Computed values

Zr2GeSiO8 [I-4], Y substituting for Zr (site 1 of 2), 1 in 4; DFT-PBE; lattice parameter a: 4.881 Å; lattice constant c: 10.79 Å; mean dopant–neighbour distance over the 8 closest atoms: 2.337 Å; change in average atomic volume: 2.747 %
tetragonal ZrO₂(1 0 0) surface, 9.1 Å slab; hybrid DFT (HSE06); CBM depth below vacuum: 1.7 eV [expt.: ZrO2 (phase not stated): electron affinity = 2.5 eV]
Ag [Fm-3m], (001) surface, 8.0 Å film; DFT-PBE; calculated energy band gap: 0.0 eV [expt.: bulk Ag (Fm-3m): band gap = 0 eV (a metal, no gap)]
ZrSeTe [P6̄m2, #187]; PBE+D3(BJ); lattice parameter a: 3.754 Å; lattice constant c: 13.08 Å
Rb₂Mg₂Br₃I₃ [P6̄m2, #187]; BLYP+D3; direction-averaged hole mass m_h (harmonic mean): 0.996 m₀; Hill-averaged shear modulus G_H: 9.09 GPa; VRH Young's modulus: 23.77 GPa; elastic stiffness coefficient c11: 37.13 GPa; elastic stiffness coefficient c12: 13.81 GPa; elastic stiffness coefficient c13: 8.58 GPa
Bi, (112̄0)-oriented slab, approximately 14 Å thick, with As on the outermost Bi sites; DFT-PBE; nearest-neighbor distance averaged over all atoms: 2.739 Å; thickness d from the bottommost to the topmost atom: 10.35 Å; distance from a substituted site to the nearest host atom in the film: 2.822 Å
Al3In2GaP3As3 [Cm]; DFT-PBEsol; E_form: -0.4 eV/atom
Li₃Mg₃Ag₂ [Amm2, #38], In_{Li} center (site 1 of 2), substituted fraction x = 1/12; DFT-PBE (remark: doubtful: it includes the strain energy of another functional's geometry); substitution energy: -0.1 eV
fcc La [Fm-3m]; MACE-MPA-0 (machine-learned potential); mean atomic volume: 37 Å³ per atom [expt.: volume = 37.13 Å³/atom (diffraction)]
L12 MnPt3 [Pm-3m], neutral Pt vacancy, 32-atom cell; r2SCAN+rVV10; electronic density of states near the Fermi level (within about 0.4 eV): 0.731 states/eV per atom; spin polarisation in the vicinity of the Fermi level: 11.17 %; largest on-site spin moment: 4.110 μB
Pd₂As [P31m, #157], Si_{As} center (site 1 of 2), substituted fraction x = 1/9; DFT (r2SCAN); substitution energy: -0.9 eV
SnSi₅ [P3m1, #156], Sb_{Si} center (site 3 of 5), substituted fraction x = 1/20; HSE03 (remark: doubtful); total spin magnetic moment of the cell: 0.000 μB; largest on-site spin moment: 0.000 μB
HfC [P63mc], (11-20) surface, 5.7 Å film; DFT (LDA) (remark: doubtful: it includes the strain energy of another functional's geometry); specific surface energy: 2.4 J m⁻² [expt.: HfC (phase not stated): mean surface energy = 2.13 J/m² (1723 K, multiphase equilibrium)]
TiO2, (001) film, about 9 Å thick, with Se for the outermost O; hybrid DFT (HSE06); calculated energy band gap: 2.7 eV
GeSb₂Te₄ [R3̄m, #166], Sn_{Sb} center, substituted fraction x = 1/8; DFT-PBEsol; lattice parameter a: 4.224 Å; lattice constant c: 39.35 Å; mean dopant–neighbour distance over the 6 closest atoms: 3.063 Å; change in average atomic volume: 0.269 %
Sn3PtSe8 [P-3m1], neutral Se vacancy (site 4 of 4), 36-atom cell; r2SCAN+rVV10; calculated largest eigenvalue gap in the neighborhood of the Fermi level: 0.341 eV; calculated ε(lowest unoccupied) − ε(highest occupied): 0.341 eV
A-type Sc₂O₃, N_{O} center (6-fold site), dopant: N, 16.7%; DFT (LDA) (remark: doubtful: the moment doesn't fit the electron count, so bands are partly filled on this k-mesh); total spin magnetic moment of the cell: 0.766 μB; largest on-site spin moment: 0.381 μB
InGaAl₄As₄Sb₂ [Cm, #8]; PET-OMat-S+D3(BJ) (machine-learned potential); B_0: 62 GPa
bcc Fe [Im-3m]; DFT-PBE; lattice parameter a: 2.829 Å; density: 8.194 g/cm³; nearest-neighbor distance averaged over all atoms: 2.450 Å; shortest interatomic distance d_min: 2.450 Å [expt.: a = 2.866 Å (α, cI2, 298 K), density = 7.9 g/cm³ (bcc, 298 K)]
ordered Sn₀.₂₅Si₀.₇₅ [P3m1, #156]; DFT-PBEsol; mean atomic volume: 23 Å³ per atom
YMn₆Sn₄Ge₂ [P6/mmm, #191]; DFT-PBE; net magnetic moment μ: 0.9 μ_B/atom [expt.: saturation moment per atom = 0.9846 μB (hexagonal, Ge on 2c, single crystal, 1.8 K, DC magnetization)]
GaAl₂N₃ [P3m1, #156], neutral V_{N} center (site 4 of 6), calculated in a cell of 48 atoms; B3LYP; calculated ε(lowest unoccupied) − ε(highest occupied): 0.000 eV
Cd₂Zn₃S₃Se₂(112̄0) surface [R3m, #160], 4.0 Å slab; DFT-PBEsol; CBM depth below vacuum: 3.5 eV
Si₂N₂O [Cmc2₁, #36]; DFT-PBE; E_form: -1.6 eV/atom [expt.: formation enthalpy = -888 kJ/mol (powder, 298.15 K, Knudsen-cell mass spectrometry)]